## aluminum arsenide, +2% biaxial strain in the (111) plane
GFN1-xTB (tight binding) results
strain energy: 6.612 meV/atom
average of the two in-plane principal stresses (tension taken as positive): 2.375 GPa

## La2SbS in C2/m
hybrid DFT (HSE06) results
volume per atom: 30.4 Å³ per atom

## Al2S2Se in I41md
sX-LDA results
calculated Eg (direct): 3.548 eV

## Fe2P-type Pd2Ge
optB88-vdW results
remark: doubtful: it includes the strain energy of another functional's geometry
formation energy from the elements: -0.48 eV per atom

## PtZn2 in I4/mmm
rMS-RPBEl results
electronic DOS in a window of about ±0.2 eV centered on the Fermi energy: 0.382 states/eV per atom
avg. Fermi velocity vF: 6.844 10⁵ m/s

## 2H-ScCuO2 in P63/mmc, at 5 GPa
DFT (LDA) results
volume per atom: 11.8 Å³ per atom
observed: ScCuO2 (P63/mmc) at ambient pressure: volume = 12.77 Å³/atom (50 K, diffraction)

## Sn2Ge3S2Te3 in Cm, -1% uniaxial strain along [100]
hybrid DFT (HSE06) results
volume per atom: 26.7 Å³ per atom

## ZnPb2Sn2Te5 in Imm2
SevenNet-l3i5 (machine-learned potential) results
lowest Γ-point phonon frequency excluding acoustic modes (imaginary reported as negative): -91.20 cm-1

## ZrNi5 in Cmmm
EAM (force field) results
lowest Γ-point phonon frequency excluding acoustic modes (imaginary reported as negative): 128.4 cm-1

## TiW3N4 in P-6m2
HSEsol results
electronic DOS in a window of about ±0.2 eV centered on the Fermi energy: 0.277 states/eV per atom

## ordered Mg0.75Hg0.25Te in P-43m
GLLB-SC results
calculated Eg (direct): 2.099 eV

## LaTiNi2Zn in I-4m2
DFT-PBEsol results
volume per atom: 16.8 Å³ per atom

## Cs2B2ZrO6 in R-3m
B3PW91 results
remark: doubtful: it relaxed to a cell whose proportions differ from the given one's by over 8%
calculated band gap: 5.08 eV

## CaRhNiPb2 in I-4m2
DFT (r2SCAN) results
remark: without LO-TO splitting
maximum zone-center phonon frequency (no LO-TO splitting): 192 cm-1

## ZnTl2 in I4/mcm, on the lattice of ZnIn2
v2-sregTM results
electronic DOS in a window of about ±0.2 eV centered on the Fermi energy: 0.367 states/eV per atom

## Ti3S2Se2Te2 in P3m1
r²SCAN+D3(BJ) results
electronic DOS in a window of about ±0.2 eV centered on the Fermi energy: 0.331 states/eV per atom

## InAlN2 in P3m1, -0.5% biaxial strain in the (11-20) plane
evGW0@r²SCAN results
calculated band gap: 2.19 eV
observed: Al0.5In0.5N (alloy, wurtzite, P63mc): optical gap = 2.56 eV (film, sputtered on sapphire, degenerate n-type 10^20-10^21 cm-3, Burstein-Moss shifted)

## BaPt4Cd in F-43m, +1% biaxial strain in the (001) plane
DFT (r2SCAN) results
lowest Γ-point phonon frequency excluding acoustic modes (imaginary reported as negative): 55.54 cm-1

## Ag4Li2InGa in P4/mmm
DFT-PBEsol results
Debye temperature (elastic): 247.8 K

## W2RuPt in Pmmm
DFT (r2SCAN) results
formation energy from the elements: -0.12 eV per atom

## Sb3Al2P3As2 in Imm2
DFT-PBEsol results
volume per atom: 25.6 Å³ per atom

## CdZn5STe5 in Cm
hybrid DFT (HSE06) results
calculated density: 5.416 g/cc
average nearest-neighbour interatomic distance: 2.575 Å
a: 16.02 Å
unit-cell edge length b: 4.300 Å
lattice constant c: 10.27 Å
β angle of the conventional unit cell: 105.8 degrees

## In2GaAuO6 in P-1
hybrid DFT (HSE06) results
volume per atom: 11.5 Å³ per atom

## In4Ga3Sb3As4 in R3m
DFT (LDA) results
remark: doubtful: it includes the strain energy of another functional's geometry
formation energy from the elements: -0.14 eV per atom

## Cu2NiSiO4 in P2/m, +1.6% uniaxial strain along [001]
MACE-MPA-0 (machine-learned potential) results
volume per atom: 10.6 Å³ per atom

## MgPd2Ga in P4/mmm
HISS results
remark: doubtful: it relaxed to a cell whose proportions differ from the given one's by over 8%
calculated band gap: 0.00 eV

## TiSi4C5 in I-4m2
PET-OMAD-S (machine-learned potential) results
elastic constant C44: 74.01 GPa
ν_VRH: 0.291
longitudinal wave velocity of the polycrystalline aggregate: 9.895 km s⁻¹
transverse acoustic velocity vT in polycrystalline form: 5.370 km s⁻¹
Debye temperature (elastic): 805.5 K

## ordered GaP0.5As0.5 in P3m1, -1% biaxial strain in the (0001) plane
GFN1-xTB (tight binding) results
volume per atom: 22.8 Å³ per atom

## AlBiO4 in Cmmm
DFT (LDA) results
calculated band gap: 0.00 eV

## Sr3Sc2O6 in I4/mmm
SevenNet-l3i5 (machine-learned potential) results
elastic constant C44: 44.60 GPa
ν_VRH: 0.294
longitudinal wave velocity of the polycrystalline aggregate: 6.092 km s⁻¹
transverse acoustic velocity vT in polycrystalline form: 3.289 km s⁻¹
Debye temperature (elastic): 438.9 K

## HgZn4Se2Te3 in R3m, -2.4% uniaxial strain along [11-20]
DFT (r2SCAN) results
remark: doubtful: the gap is so narrow that the bands may be crossed or inverted
calculated Eg (direct): 0.083 eV

## Ti3S in R-3c
HSE12s+SOC results
electronic DOS in a window of about ±0.2 eV centered on the Fermi energy: 0.556 states/eV per atom